Computed values

## VW2B2 (space group P4/mbm), carbon substituting for boron (C_B), 1 out of 12
DFT-r2SCAN results
length of lattice vector a: 5.862 Å
unit-cell parameter c: 3.132 Å
d_avg (doped site to nearest atom): 1.980 Å
per-atom volume change ΔV/V_0: -0.443 %

## BaIn2As2 (space group P2/m), tin substituting for arsenic (Sn_As) (site 2 of 4), 1 out of 16
DFT-r2SCAN results
length of lattice vector a: 10.36 Å
cell parameter along the b axis: 4.371 Å
unit-cell parameter c: 13.51 Å
avg. dopant–NN distance (3 neighbors): 2.787 Å
per-atom volume change ΔV/V_0: 1.318 %

## Ta2Co3Au2 (space group R-3m)
DFT-r2SCAN results
length of lattice vector a: 4.225 Å
unit-cell parameter c: 20.07 Å
crystal density: 14.97 g/cm³
⟨d_NN⟩: 2.501 Å
shortest interatomic distance: 2.417 Å

## Ge (space group P-3m1), Rh substituting for Ge, 1 in 36
DFT-r2SCAN results
length of lattice vector a: 3.998 Å
unit-cell parameter c: 6.567 Å
avg. dopant–NN distance (4 neighbors): 2.371 Å

## Mg2Cd2S3Se (space group Cm)
DFT-HSE06 results
length of lattice vector a: 15.21 Å
cell parameter along the b axis: 4.143 Å
unit-cell parameter c: 7.168 Å
crystal density: 3.739 g/cm³
⟨d_NN⟩: 2.501 Å
β (conventional cell): 118.1 °

## BaH4O2Br2 (space group C2/c)
DFT-HSE06 results
length of lattice vector a: 10.56 Å
cell parameter along the b axis: 7.197 Å
unit-cell parameter c: 8.434 Å
expt.: a = 10.429, b = 7.195, c = 8.375 Å (297 K, neutron diffraction study, on the paper's own axes)

## Cs5AuO2Te (space group P4/mmm)
DFT-r2SCAN results
length of lattice vector a: 6.001 Å
unit-cell parameter c: 9.820 Å
crystal density: 4.795 g/cm³
⟨d_NN⟩: 2.775 Å
average distance from Au to its 2 nearest neighbors: 2.010 Å

## IrZn15 (space group P-6m2), cadmium substituting for zinc (Cd_Zn) (site 1 of 5), 1 out of 45
DFT-r2SCAN results
length of lattice vector a: 5.489 Å
unit-cell parameter c: 8.625 Å
avg. dopant–NN distance (12 neighbors): 2.781 Å
per-atom volume change ΔV/V_0: 1.099 %

## CdZn7O8 (space group Pmm2), nitrogen substituting for oxygen (N_O) (site 1 of 5), 1 out of 16
DFT-r2SCAN results
length of lattice vector a: 3.259 Å
cell parameter along the b axis: 13.19 Å
unit-cell parameter c: 4.561 Å
avg. dopant–NN distance (4 neighbors): 1.949 Å
per-atom volume change ΔV/V_0: -0.076 %

## PtPd2Au (space group C2/m), silver substituting for gold (Ag_Au), 1 out of 9
DFT-r2SCAN results
length of lattice vector a: 4.840 Å
cell parameter along the b axis: 2.794 Å
unit-cell parameter c: 9.363 Å
avg. dopant–NN distance (12 neighbors): 2.815 Å
per-atom volume change ΔV/V_0: -0.101 %

## Ti4GaC2S (space group P-6m2)
DFT-r2SCAN results
length of lattice vector a: 3.136 Å
unit-cell parameter c: 12.27 Å

## MnAgAl2 (space group P4/mmm)
DFT-r2SCAN results
length of lattice vector a: 2.814 Å
unit-cell parameter c: 7.553 Å